We ran PBE on ThCr2Si2-type BaCo$_{2}$As$_{2}$ and found that its magnetic moment is 0.21 μB per atom.
When BaMgVO4 (I4mm) is calculated with PBEsol, the magnetic moment is 0.11 μB per atom.
We ran r2SCAN on TaNb3P4 (C2/m) and found that its formation energy is -0.66 eV per atom.
We ran optB88-vdW on L10 NiCu (P4/mmm) and found that its volume is 11.3 Å³ per atom.
In experiments on SnO (Cmc21), a = 5, b = 5.72, c = 11.12 Å (diffraction, on the paper's own axes). In experiments on SnO (cubic or tetragonal) at ambient pressure, the density is 6.446 g/cm³. We ran PBE+D3(BJ) on SnO (stannous oxide) (Cmc2$_{1}$) (external pressure of 0.5 GPa) and found that its lattice constant a is 4.589 Å, its lattice constant b is 5.093 Å, its lattice constant c is 11.77 Å, its density is 6.503 g/cm³, its mean distance to the nearest neighbour is 2.167 Å and its shortest distance from Sn to its first shell of neighbours is 2.167 Å.
We ran PBE on FeCoZnSi (F$\bar{4}$3m) (remark: without LO-TO splitting) and found that its highest zone-center phonon is 277 cm⁻¹.
When Cd$_{2}$HgF$_{6}$ (Immm) (ε$_{biax}$ = -1% in the (100) plane) is calculated with SevenNet-l3i5 (machine-learned potential), the volume is 14.1 Å³ per atom.
We ran MACE-MPA-0 (machine-learned potential) on IrAgRuAl$_{9}$ (P4mm) and found that its formation energy is -0.26 eV per atom.
When YScInN$_{3}$ (Imm2) is calculated with PET-OMat-S (machine-learned potential) (remark: without LO-TO splitting), the highest zone-center phonon is 519 cm⁻¹.
When ordered AlP$_{0.25}$As$_{0.75}$ (Amm2) is calculated with LDA (remark: doubtful: it includes the strain energy of another functional's geometry), the energy relative to the I-42m order is 2.657 meV/atom.
We ran r2SCAN on Sr3ZrIrO7 (I4mm) (remark: doubtful: it includes the strain energy of another functional's geometry) and found that its formation energy is -2.71 eV per atom.
We ran PBEsol on W2Ti (I4/mmm) and found that its density is 14.73 g/cm³, its mean distance to the nearest neighbour is 2.699 Å, its lattice constant a is 3.140 Å, its lattice constant c is 9.500 Å and its mean distance from the Ti site to its 8 nearest neighbours is 2.757 Å.
In the lab, MnSe (NaCl type, Fm-3m) shows a band gap of 2.5 eV. We ran HSE06 on MnSe (R-3m) and found that its calculated band gap is 2.51 eV.
When ZrPI (P3m1) is calculated with PET-MAD-S 1.6+D3(BJ) (machine-learned potential), the lowest optical phonon at the zone centre (negative if imaginary) is 95.52 cm⁻¹.
As measured, unstrained AlN (P63mc) has a volume of 10.43 Å³/atom (diffraction). We ran PET-MAD-S 1.6 (machine-learned potential) on wurtzite aluminum nitride (ε$_{biax}$ = -0.75% in the (0001) plane) and found that its volume is 10.3 Å³ per atom.
When YTi2TaO8 (I-4m2) is calculated with PBE, the formation energy is -3.04 eV per atom.
In experiments on Fe (Im-3m), the bulk modulus is 168.3 GPa (isothermal). We ran LDA on Fe (iron) (Fm$\bar{3}$m) and found that its bulk modulus is 347 GPa.
We ran PBEsol on Ti$_{3}$SiO$_{8}$ (C2/m) and found that its formation energy is -3.02 eV per atom.
We ran PBE+U on Na3CrP2O8 (C2/c) and found that its volume is 11.6 Å³ per atom.
Experiment gives CsPbI3 (Pnma) a = 8.864, b = 12.484, c = 8.578 Å (295 K, diffraction, on the paper's own axes). When δ-cesium lead triiodide (Pnma) is calculated with PBEsol, the lattice constant a is 10.43 Å, the lattice constant b is 4.764 Å, the lattice constant c is 17.65 Å, the density is 5.461 g/cm³, the mean distance to the nearest neighbour is 3.293 Å and the shortest distance from I to its first shell of neighbours is 3.079 Å.
We ran WC on PdNi2 (P-3m1) (remark: doubtful: the cell isn't fully relaxed) and found that its volume is 12.1 Å³ per atom.
We ran rev-vdW-DF2 on Zn3GeO4 (R3m) (-1% biaxial strain in the (0001) plane) and found that its lattice constant a is 3.335 Å, its lattice constant c is 30.95 Å, its density is 5.560 g/cm³, its mean distance to the nearest neighbour is 1.989 Å, its shortest distance from O to its first shell of neighbours is 1.955 Å and its longest distance from O to its first shell of neighbours is 2.029 Å.
We ran MEAM (force field) on B2 NiMn (ε$_{biax}$ = -2% in the (001) plane) and found that its energy relative to the unstrained cell is -20.34 meV/atom and its mean in-plane stress, positive in tension is 11.48 GPa.
When ordered Mg$_{0.5}$Cd$_{0.5}$Te (P3m1) is calculated with optB88-vdW, the volume is 35.3 Å³ per atom.
When cubic gallium(III) nitride ([111] axis strained by +3%, remaining dimensions unchanged) is calculated with PBE, the energy relative to the unstrained cell is 11.40 meV/atom and the uniaxial stress, positive in tension is 10.24 GPa.
We ran PBEsol on MgInAlO$_{4}$ (R3m) ([1$\bar{1}$00] axis strained by +2%, remaining dimensions unchanged) and found that its lowest optical phonon at the zone centre (negative if imaginary) is 117.0 cm⁻¹.
When CsCl-type NdCd (ε$_{biax}$ = -1% in the (110) plane) is calculated with PBEsol, the density is 7.847 g/cm³, the mean distance to the nearest neighbour is 3.262 Å, the shortest distance from Cd to its first shell of neighbours is 3.262 Å, the longest distance from Cd to its first shell of neighbours is 3.297 Å and the strain normal to the (110) plane is 0.575 %.
When HgZnSSe (R3m) (+2% biaxial strain in the (0001) plane, other dimensions held) is calculated with Stillinger-Weber (force field), the energy relative to the unstrained cell is 9.283 meV/atom and the mean in-plane stress, positive in tension is 3.081 GPa.
Experimentally, unstrained LaAlO3 (perovskite, R-3c) has a band gap of 5.6 eV. When rhombohedral LAO (R$\bar{3}$c) (ε$_{biax}$ = +2% in the (11$\bar{2}$0) plane) is calculated with HSE06@PBE, the calculated smallest direct gap is 5.285 eV.
We ran HSE06@PBE on SbSe$_{2}$ (C2/c) (remark: doubtful: the step to a band edge, which was taken from another method's bands, may not hold here) and found that its calculated smallest direct gap is 0.673 eV.
When Ni$_{3}$Cu$_{5}$ (P2/m) (ε$_{biax}$ = -1.5% in the (010) plane) is calculated with SevenNet-0 (machine-learned potential), the energy relative to the unstrained cell is 3.180 meV/atom and the mean in-plane stress, positive in tension is -2.982 GPa.
In experiments on unstrained BaSnP2O8 (C2/m), the volume is 14.13 Å³/atom (293 K, diffraction). When BaSnP$_{2}$O$_{8}$ (C2/m) (-3% strain applied along the [010] axis) is calculated with MACE-MPA-0 (machine-learned potential), the volume is 14.8 Å³ per atom.